Calculated properties

According to DFT-LDA, a thin (110)-oriented layer of In₂TeSe (film thickness ~9 Å, {100}-oriented with respect to the parent cubic axes) (remark: doubtful: the k-mesh, or the interpolation on it, may be too coarse) has a work function of 4.66 eV.
According to GGA-PBE, a thin (110)-oriented layer of MgCd (thickness of about 8 Å, with substitution of the outermost Cd by Sc) has a work function of 3.43 eV.
According to GGA-PBEsol, Ir₄ZnAlB₄(110) surface (C2/m, No. 12) (11.3 Å thin film) has a work function of 4.95 eV.
According to DFT-LDA, a free-standing 2D crystal of TaSnSe₄ (P2/m, No. 10) (1-layer slab) has a work function of 5.56 eV.
According to GGA-PBEsol, the (112̄0) surface plane of moncheite (platinum ditelluride) (10.1 Å thin film) has a work function of 4.76 eV. As measured, PtTe2 (1T, P-3m1) has a work function of 4.65 eV (single crystal, (001) face, ultraviolet photoelectron spectroscopy).
At the GGA-PBE level, the (010) surface of CoNiGeSi (Pmn21) (5.3 Å film) shows a work function of 4.70 eV.
At the GGA-PBE level, the (010) surface of PtNiSi2 (Pmn21) (10.7 Å film) shows a work function of 4.84 eV.
At the GGA-PBEsol level, TaVC₂(101̄0) surface (R3̄m, No. 166) (5.3 Å thin film) shows a work function of 4.33 eV.
According to PBE+SOC, rocksalt indium nitride(001) surface (Fm3̄m, No. 225) (14.1 Å thin film) has a work function of 4.18 eV.
According to r²SCAN, the (001) surface of C54 TiSi2 (Fddd) (8.5 Å film) has a work function of 3.61 eV. Experimentally, TiSi2 (Fddd) has a work function of 4.1 eV.
At the GGA-PBEsol level, Ir₃Rh(100) surface (I4/mmm, No. 139) (5.7 Å thin film) shows a work function of 5.43 eV.
According to GGA-PBE, SrAg₂(110) surface (Imma, No. 74) (4.1 Å thin film) has a work function of 2.98 eV.
At the GGA-PBEsol level, the (112̄0) surface plane of TiAl (titanium aluminide) (P6̄m2, No. 187) (4.3 Å thin film) shows a work function of 3.83 eV.
At the rev-vdW-DF2 level, a thin (101̄0)-oriented layer of ZrGe (zirconium monogermanide) (with a thickness of about 10 Å) shows a work function of 4.57 eV.
According to GGA-PBEsol, YPdGe(110) surface (F4̄3m, No. 216) (6.8 Å thin film) has a work function of 3.60 eV.
According to GGA-PBEsol, TiGeSi(001) surface (C2/c, No. 15) (6.5 Å thin film) has a work function of 4.01 eV.
According to GGA-PBE, Ti₃Nb₂N₅(110) surface (I4/mmm, No. 139) (6.4 Å thin film) has a work function of 2.74 eV.
According to r²SCAN, AlB2-type zirconium diboride(112̄0) surface (7.8 Å thin film) has a work function of 3.95 eV. In the lab, ZrB2 (P6/mmm) shows a work function of 3.7 eV (probably effective work function, type uncertain, thermionic emission).
At the PBE+D3(BJ) level, AgAl₅(001) surface (P2/m, No. 10) (13.9 Å thin film) shows a work function of 4.30 eV.
At the GGA-PBE level, the (101̄0) surface plane of fully lithiated graphite (LiC₆) (11.2 Å thin film) shows a work function of 5.50 eV.
At the GGA-PBEsol level, NbV(010) surface (Cmmm, No. 65) (18.6 Å thin film) shows a work function of 4.13 eV.
According to AM05, the (110) surface of TaMo2 (Fmmm) (6.6 Å film) has a work function of 3.44 eV.
According to r2SCAN+D3(BJ), a free-standing 2D crystal of W₂S₃Te (Pmn2₁, No. 31) (N = 3 layers) (remark: doubtful) has a work function of 5.88 eV.
At the GGA-PBEsol level, a thin (001)-oriented layer of NiFe (thickness ≈ 9 Å, indexed as {10-10} in the underlying hexagonal cell) shows a work function of 4.64 eV.
At the GGA-PBEsol level, TaNbN₂(112̄0) surface (P6̄m2, No. 187) (6.0 Å thin film) shows a work function of 3.72 eV.
At the PBE+D3(BJ) level, a thin (101)-oriented layer of AgO (silver(II) oxide) (thickness of about 8 Å, with substitution of the outermost O by Se) shows a work function of 5.24 eV.
According to GGA-PBEsol, the (100) surface of CaAgNiP2 (I-4m2) (4.0 Å film) has a work function of 3.32 eV.
According to DFT-LDA, the (112̄0) surface plane of breithauptite (nickel antimonide) (3.9 Å thin film) has a work function of 4.41 eV.
At the r2SCAN+D4 level, the (101̄1) surface plane of Al (aluminum) (R3̄m, No. 166) (17.5 Å thin film) shows a work function of 4.25 eV. In experiments on Al (fcc, Fm-3m), the work function is 4.08 eV.
At the PW91 level, a (10-10) film of Ti2O (about 10 Å thick) shows a work function of 3.57 eV.
At the GGA-PBE level, TaRu₂Al(110) surface (P4/mmm, No. 123) (8.8 Å thin film) shows a work function of 4.66 eV.
According to r2SCAN+rVV10, D023 hafnium trialuminide(100) surface (8.0 Å thin film) has a work function of 4.39 eV.